Computed values

Task: estimate the r²SCAN result for LuAu2Sn (Fm-3m).
Answer: G 15 GPa and modulus of elasticity in tension 42 GPa

Q: What does r2SCAN+rVV10 give for ordered Rb0.5Na0.5SbO3 (P-31m, trigonal)?
A: The G is 29 GPa and the modulus of elasticity in tension is 74 GPa.

Task: estimate the r²SCAN result for Cd2AuAg (Fm-3m, cubic).
Answer: G 18 GPa and modulus of elasticity in tension 50 GPa

Task: estimate the r2SCAN+rVV10 result for copper silver selenide (AgCuSe) (P212121, orthorhombic).
Answer: G 19 GPa and modulus of elasticity in tension 51 GPa

Task: estimate the r²SCAN result for V2LaSrO6 (Fm-3m, cubic).
Answer: G 100 GPa and modulus of elasticity in tension 257 GPa

Task: estimate the r²SCAN result for Ta2Fe (I4/mcm) (no spin).
Answer: G 62 GPa and modulus of elasticity in tension 171 GPa

Q: What does r²SCAN give for sodium gallate (NaGaO2) (Fd-3m, cubic)?
A: The G is 95 GPa and the modulus of elasticity in tension is 235 GPa.

Q: What does r2SCAN+rVV10 give for Ag3Au2In5Se10 (C2)?
A: The G is 12 GPa and the modulus of elasticity in tension is 31 GPa.

Task: estimate the r²SCAN result for In2CaP2 (P63/mmc, hexagonal).
Answer: G 40 GPa and modulus of elasticity in tension 98 GPa

Q: What does r²SCAN give for InZnYb (P63/mmc, hexagonal)?
A: The G is 38.3 GPa and the modulus of elasticity in tension is 93 GPa.

Q: What does r²SCAN give for YIrGa (Pnma)?
A: The G is 34 GPa and the modulus of elasticity in tension is 95 GPa.

Task: estimate the r²SCAN result for AlScSi (Cmcm, orthorhombic) (treated as non-magnetic).
Answer: G 66 GPa and modulus of elasticity in tension 159 GPa

Task: estimate the PBE result for rock-salt lithium chloride (Fm-3m, cubic).
Answer: G 20 GPa and modulus of elasticity in tension 50 GPa
In experiments on LiCl (Fm-3m), the shear modulus is 20.04 GPa (rock salt, 300 K, Hill average of single-crystal constants, ultrasonic pulse) and the Young's modulus is 47.97 GPa (NaCl structure, polycrystal, 298 K, Voigt-Reuss-Hill average of single-crystal constants, from single-crystal elastic constants).

Q: What does r²SCAN give for LiF (Fm-3m)?
A: The G is 57.8 GPa and the modulus of elasticity in tension is 139 GPa.
Measurements on it find a shear modulus of 48.5 GPa and a Young's modulus of 91 GPa.

Task: estimate the r²SCAN result for NiGd (Cmcm, orthorhombic).
Answer: G 21 GPa and modulus of elasticity in tension 58 GPa

Q: What does r2SCAN+rVV10 give for Na2GeSe3 (Cc)?
A: The G is 6 GPa and the modulus of elasticity in tension is 17 GPa.

Q: What does r2SCAN+rVV10 give for Ti2Sc3K3O10 (Cmcm, orthorhombic)?
A: The G is 40 GPa and the modulus of elasticity in tension is 103 GPa.

Q: What does r²SCAN give for V2CaNaO6 (C2/m, monoclinic)?
A: The G is 45 GPa and the modulus of elasticity in tension is 113 GPa.

Q: What does r²SCAN give for chromium disilicide (CrSi2) (I4/mmm, tetragonal)?
A: The G is 191.3 GPa and the modulus of elasticity in tension is 442 GPa.
When CrSi2 (P6222) is measured, the shear modulus is 153.3 GPa (single crystal) and the Young's modulus is 354.6 GPa (single crystal).

Task: estimate the r²SCAN result for IrGd (Fm-3m, cubic).
Answer: G 25 GPa and modulus of elasticity in tension 70 GPa

Task: estimate the r2SCAN+rVV10 result for cadmium diphosphide (CdP2) (Pna21, orthorhombic).
Answer: G 30 GPa and modulus of elasticity in tension 77 GPa

Task: estimate the PBE result for V2La3N6 (I4/mmm, tetragonal).
Answer: G 83 GPa and modulus of elasticity in tension 210 GPa

Task: estimate the r2SCAN+rVV10 result for PtCaO3 (Cmcm, orthorhombic).
Answer: G 83 GPa and modulus of elasticity in tension 215 GPa

Task: estimate the r2SCAN+rVV10 result for Tl2Ag2TeS (P21/m).
Answer: G 8 GPa and modulus of elasticity in tension 22 GPa